DD-RSH-CAM with spin-orbit coupling gives ZnAlON (Pmn21) a theoretical DD-RSH-CAM minimum direct gap minus fundamental gap of 0.00 eV.
r²SCAN predicts that Nb$_{4}$SiC$_{3}$ (P6$_{3}$/mmc) has a volumetric mass density of 7.19 g/cc, an energy above the convex hull of competing phases of 55 meV atom⁻¹, a cohesive energy of the solid of 7.27 eV/atom and a D(E$_{F}$) of 0.45 per eV per atom.
r²SCAN predicts that the (001) surface plane of shirokshinite (K$_{0.5}$Na$_{0.5}$MgSi$_{2}$O$_{5}$F) has a surface formation energy of 0.23 J/m².
strained cells' stresses (r²SCAN) gives Ba$_{2}$ZnN$_{2}$ (I4/mmm) a longitudinal elastic constant supplied to AMSET of 91 GPa.
r²SCAN predicts that CoAsS (Pca2$_{1}$) has a clamped-ion permittivity ε$_{∞}$ computed with the r2SCAN functional of 18.46.
r²SCAN gives PbOsO$_{3}$ (Fd$\bar{3}$m) a volumetric mass density of 10.70 g/cc, an energy above the convex hull of competing phases of 71 meV atom⁻¹, a cohesive energy of the solid of 5.02 eV/atom and a D(E$_{F}$) of 0.47 per eV per atom.
MPB, on r²SCAN with the gap of HSE06 gives Bi4MgTe7 (P-3m1) (remark: the shortest wavelength that was tried) a shortest wavelength with anomalous dispersion in a waveguide of 1138 nm.
r²SCAN gives Ni3C (R-3c) a shear modulus G of 71 GPa and a Young's modulus E of 193 GPa.
GGA-PBEsol predicts that a Ti$_{2}$Si(332) slab (I4/mcm) has a surface formation energy of 2.48 J/m².
r²SCAN+rVV10 gives In$_{2}$SnSe$_{4}$ (C2/m) a volume of 26.9 A^3/atom.
r²SCAN, for the best-conducting or the mean polarisation gives Sc$_{2}$ZrN$_{3}$ (C2/m) an energy of the first plasmon for the polarisation of highest conductivity or averaged over polarisations of 2.03 eV.
r²SCAN+U gives Li$_{3}$Fe$_{5}$Cr$_{10}$O$_{24}$ (Cm) (remark: without scattering by spins) a lattice thermal conductivity along the a axis at 300 K from the Boltzmann transport equation with r2SCAN+U of 27.51 W/(m·K), a b-axis κ$_{L}$ at 300 K from the phonon BTE with r2SCAN+U of 28.40 W/(m·K), a lattice thermal conductivity along the c axis at 300 K (BTE, r2SCAN+U) of 24.72 W/(m·K), a lattice thermal conductivity along the most conductive direction at 300 K (BTE, r2SCAN+U) of 28.40 W/(m·K) and an average lattice thermal conductivity of the isotopically pure crystal at 300 K (BTE, r2SCAN+U) of 27.03 W/(m·K).
r²SCAN+U gives NiFe2O4 (P4122) (temperature: 300) a four-phonon scattering fraction for heat-carrying modes at 300 K from the Boltzmann transport equation with r2SCAN+U of 3.5 % and a mean free path at which the normalized cumulative κ$_{ph}$ reaches 0.5 at 300 K in r²SCAN+U BTE calculations of 232.4 nm.
r²SCAN gives Sr$_{7}$Bi$_{3}$O$_{2}$ (I4/mmm) a phonon-limited resistivity at 300 K along the most conductive direction (r2SCAN) of 75.60 μΩ-cm.
r²SCAN+U predicts that KFeCr$_{2}$O$_{8}$ (C2/m) has a volume of 15.1 A^3/atom.
G0W0 from r²SCAN gives Co$_{2}$Al$_{3}$ (I4/mmm) a G0W0 electron lifetime at 2 eV of 9.9 fs, an electron IMFP at 2 eV (G0W0) of 5.2 nm, an electron IMFP at 5 eV (G0W0) of 2.7 nm, a hot-hole lifetime at 2 eV (G0W0) of 8.0 fs and a G0W0 hole inelastic mean free path at 2 eV of 1.0 nm.
strained cells' stresses (r²SCAN+rVV10) gives Ca3Si2P4 (P21/c) a longitudinal elastic constant supplied to AMSET of 125 GPa.
r²SCAN, from the Fermi surface gives RuZn (P4/nmm) a mean plasma frequency of 3.39 eV.
r²SCAN predicts that the (112) surface of Li2Sm2Si3 (Cmcm) has a WF of 3.68 eV.
r²SCAN gives Bi$_{2}$MgTiO$_{6}$ (R3) a r2SCAN phonon thermal conductivity in the a direction at 300 K from Boltzmann transport theory of 2.50 W/(m·K), a lattice contribution to the thermal conductivity along b at 300 K (Boltzmann transport, r2SCAN meta-GGA) of 2.50 W/(m·K), a phonon thermal conductivity along the c axis at 300 K from r2SCAN Boltzmann transport calculations of 2.40 W/(m·K), a phonon MFP at 50% of cumulative κ$_{L}$ at 300 K from the Boltzmann transport equation with r2SCAN of 30.7 nm, an isotopically pure average lattice thermal conductivity at 300 K (r2SCAN, BTE) of 2.47 W/(m·K) and a 4-phonon to total scattering rate ratio for heat-carrying modes (phonon BTE, r2SCAN, 300 K) of 23.8 %.
r²SCAN, for the best-conducting or the mean polarisation gives Pr$_{2}$Au$_{3}$Sb (Pmm2) (remark: above a zero of ε1 at 1.63 eV that is too damped to count) an energy of the first plasmon for the polarisation of highest conductivity or averaged over polarisations of 12.25 eV.
HSE gives CsGaP (Immm) a heat of formation of -0.41 eV/atom.
HSE predicts that Cu$_{2}$CdGeSe$_{3}$S (Cm) has a theoretical band gap of 1.05 eV.
r²SCAN gives Gd2Co2Al (Immm) a volume of 19.2 A^3/atom. Measurements on Gd2Co2Al (Immm) find a volume of 19.27 Å³/atom (diffraction).
r²SCAN predicts that an Er$_{4}$GeTe$_{3}$(201) slab (Cmmm) has a surface formation energy of 0.55 J/m².
vdW-DF-cx predicts that Ge$_{2}$Se$_{3}$ (R$\bar{3}$m) has a heat of formation of -0.22 eV/atom.
r²SCAN+rVV10 gives TaBSe (R$\bar{3}$m) a volume of 15.1 A^3/atom.
HSE gives BaNb$_{2}$O$_{6}$ (Pmma) (remark: without LO-TO splitting) a top zone-centre optical mode of 855 cm⁻¹.
perturbation theory (r²SCAN) predicts that ordered Sn$_{0.5}$Ge$_{0.5}$Te (R3m) has a high-frequency dielectric constant used as input to AMSET of 39.5.
r²SCAN predicts that Zn$_{2}$GeTe$_{4}$ (I$\bar{4}$) (temperature: 300) has a phonon thermal conductivity along the c axis at 300 K from r2SCAN Boltzmann transport calculations of 3.75 W/(m·K).
G0W0 from r²SCAN predicts that Ca$_{3}$Ga$_{3}$N$_{5}$ (P$\bar{1}$) (start: r²SCAN) has a minimum direct G0W0 band gap (r2SCAN starting point) of 3.12 eV and a minimum direct gap minus fundamental gap from G0W0 on top of r2SCAN of 0.00 eV.
HSE06 with spin-orbit coupling where it matters, at 300 K predicts that AgGa$_{2}$AsSe$_{2}$ (I$\bar{4}$m2) has a valence-band DOS effective mass m$_{d}$* from HSE06 of 0.41 m_e.